Calculated properties

Formula	Symmetry	Theory	Remark	ΔEf [eV/atom]	measured
Na2LiN9	C2/m	DFT-PBEsol	-	-0.16	-
MgCd2Sn2Se5	R3m	optB86b-vdW	doubtful: it includes the strain energy of another functional's geometry	-0.63	-
Mg2Zn2SeS3	C2	BEEF-vdW	-	-1.14	-
Ga5PAs3Sb	Imm2	PET-MAD-S 1.6+D3(BJ) (machine-learned potential)	-	-0.39	-
HgZn3TeSe3	Pm	DFT-PBEsol	-	-0.48	-
TaV2C2	Immm	DFT-PBEsol	-	-0.62	-
SrRhAl6	P4/mmm	PET-MAD-S 1.6 (machine-learned potential)	-	-0.46	-
MgSc2Au	Fm-3m	PET-OMAD-S (machine-learned potential)	-	-0.44	-
ZrTiZnGa	I-4m2	DFT-PBEsol	-	-0.41	-
In7P2As3Sb2	R3m	PET-OMAD-S+D3(BJ) (machine-learned potential)	-	-0.07	-
MoPt3	P4/mmm	DFT-PBEsol	-	-0.28	-
Ga2Al3N5	R3m	LAK	doubtful: it includes the strain energy of another functional's geometry	-1.22	-
GdCuO2	P63/mmc	DFT-PBEsol	-	-2.34	-
marcasite-type RuSb2	-	DFT-PBEsol	-	-0.26	formation enthalpy = -50.4 kJ/mol, or -0.174 eV per atom (give or take 0.016, by direct synthesis calorimetry)
SrTiPt2Ga	I-4m2	DFT-r2SCAN	-	-0.90	-
Y3InS6	R3	MACE-MPA-0 (machine-learned potential)	-	-1.67	-
In5GaP6	P31m	DFT-PBEsol	-	-0.23	-
SnGe	Cm	DFT-PBEsol	-	0.17	-
RbK2InCl4	P2/m	PET-OMat-S (machine-learned potential)	-	-1.81	-
In3Al3As2Sb4	P3m1	SevenNet-l3i5 (machine-learned potential)	-	-0.18	-
BaCa3O4	Cmmm	DFT-HSE06	-	-2.83	-
Li2CuAs	P63/mmc	DFT-HSE06	-	-0.63	-
V2GaC	R-3m	PET-MAD-S 1.6 (machine-learned potential)	-	-0.57	-
α-MgSO4	-	DFT-r2SCAN	-	-2.10	formation enthalpy = -1284.9 kJ/mol (298 K)